Compound; Space group; Case; Theory; Net magnetic moment [μB/atom]; experiment
CrPb intermetallic; P63/mmc, hexagonal; using the CrSb cell parameters; r²SCAN; 1.64; -
Ni3Pd; Fm-3m; at 8 GPa; PBEsol; 0.52; Ni0.75Pd0.25 (alloy, Fm-3m) at ambient pressure: saturation moment per atom 0.59 μB
strontium ruthenium oxide SrRuO3; I4/mcm, tetragonal; -; rSCAN; 0.41; SrRuO3 (orthorhombic): saturation moment per atom 0.28 μB (low temperature)
manganese iodide MnI2; C2/m, monoclinic; +2.4% strain applied along the [010] axis; LDA; 0.00; -
Co3Ag3Sn2; R3m; -; r²SCAN; 0.59; -
CoAgCu4 intermetallic; Pm, monoclinic; -; PBE; 0.23; -
AlVAs2I2; Amm2, orthorhombic; +1.5% strain applied along the [100] axis; LDA; 0.00; -
Fe7Co intermetallic; Im-3m, cubic; -; WC; 2.26; -